Simulation summary

Compound & Space group & Case & measured & Functional & Result \\
\hline
Ga$_{2}$InScO$_{6}$ & #146 & ordered R3 structure with 100% unlike-atom pairs & - & DFT (PBEsol) & cell length a 5.221 angstrom; unit-cell edge length c 13.79 angstrom; ρ$_{calc}$ 6.050 g/cm³; mean nearest-neighbour distance 1.970 angstrom \\
InAl$_{3}$N$_{4}$ & #215 & - & - & DFT (PBE) & cell length a 4.558 angstrom; ρ$_{calc}$ 4.416 g/cm³; mean nearest-neighbour distance 1.953 angstrom; distance from indium to the closest atom in its first coordination shell 2.129 angstrom; longest In–X distance (X = first-shell neighbor) 2.129 angstrom \\
NbW$_{2}$TiC$_{4}$ & #25 & under 15 GPa pressure & - & r2SCAN meta-GGA & cell length a 2.924 angstrom; lattice constant b 5.570 angstrom; unit-cell edge length c 5.090 angstrom; ρ$_{calc}$ 11.15 g/cm³; mean nearest-neighbour distance 2.161 angstrom; distance from niobium to the closest atom in its first coordination shell 2.213 angstrom \\
TaS$_{2}$ & - & sheet & - & DFT (PBEsol) & cell length a 3.298 angstrom; mean nearest-neighbour distance 2.462 angstrom; thickness between the outermost atoms 3.120 angstrom \\
Zr2N2O & P1 & -3% uniaxial strain along [001] & - & DFT (PBE) & cell length a 5.519 angstrom; lattice constant b 5.564 angstrom; unit-cell edge length c 9.953 angstrom; ρ$_{calc}$ 5.875 g/cm³; mean nearest-neighbour distance 2.090 angstrom; distance from zirconium to the closest atom in its first coordination shell 2.050 angstrom \\
ZrSi2 & Cmcm & - & a = 3.706, b = 14.735, c = 3.672 Å (diffraction, on the paper's own axes), density = 4.73 g/cm³ (C49 orthorhombic) & r2SCAN meta-GGA & cell length a 3.688 angstrom; lattice constant b 14.86 angstrom; unit-cell edge length c 3.666 angstrom; ρ$_{calc}$ 4.870 g/cm³; mean nearest-neighbour distance 2.571 angstrom \\
Ni3Fe & R-3m & -1% biaxial strain in the (0001) plane & - & DFT (PBEsol) & cell length a 2.436 angstrom; unit-cell edge length c 24.31 angstrom; ρ$_{calc}$ 9.248 g/cm³; mean nearest-neighbour distance 2.436 angstrom; distance from iron to the closest atom in its first coordination shell 2.436 angstrom; longest Fe–X distance (X = first-shell neighbor) 2.465 angstrom \\
Ag2InAlO4 & P-1 & C2/m order & - & DFT (PBE) & cell length a 3.107 angstrom; lattice constant b 5.477 angstrom; unit-cell edge length c 6.495 angstrom; ρ$_{calc}$ 6.578 g/cm³; mean nearest-neighbour distance 2.024 angstrom \\
InGa7Se7S & P3m1 & - & - & r2SCAN+D3(BJ) & cell length a 3.761 angstrom; unit-cell edge length c 32.28 angstrom; ρ$_{calc}$ 4.987 g/cm³; mean nearest-neighbour distance 2.457 angstrom; distance from sulfur to the closest atom in its first coordination shell 2.385 angstrom; longest S–X distance (X = first-shell neighbor) 2.385 angstrom \\
Re$_{2}$TaS$_{5}$Se & - & sheet, uniaxial strain of +1.2% in the sheet plane, transverse to the shortest primitive vector & - & DFT (PBE) & cell length a 3.206 angstrom; lattice constant b 17.20 angstrom; mean nearest-neighbour distance 2.418 angstrom; thickness between the outermost atoms 3.254 angstrom; distance from selenium to the closest atom in its first coordination shell 2.538 angstrom; longest Se–X distance (X = first-shell neighbor) 2.566 angstrom \\
B$_{8}$NAs$_{4}$Sb$_{3}$ & #156 & - & - & DFT (PBEsol) & cell length a 3.428 angstrom; unit-cell edge length c 22.57 angstrom; ρ$_{calc}$ 5.533 g/cm³; mean nearest-neighbour distance 2.033 angstrom \\
Tm2Co2Hg & P4/mbm & - & - & DFT (PBE) & cell length a 7.037 angstrom; unit-cell edge length c 3.849 angstrom \\